First-principles data

When unstrained BN (hexagonal, P63/mmc) is measured, the highest zone-centre phonon is 1370 cm⁻¹ (Lorentz oscillator parameters from literature infrared data). When hexagonal boron nitride (BN) in P-6m2, #187 (-1.5% uniaxial deformation along [11-20]) is calculated with DFT (LDA) (remark: without LO-TO splitting), the highest zone-center phonon is 1438 cm⁻¹.
We ran revPBE on CuAu-ordered Ga2PAs (remark: without LO-TO splitting) and found that its highest zone-center phonon is 333 cm⁻¹.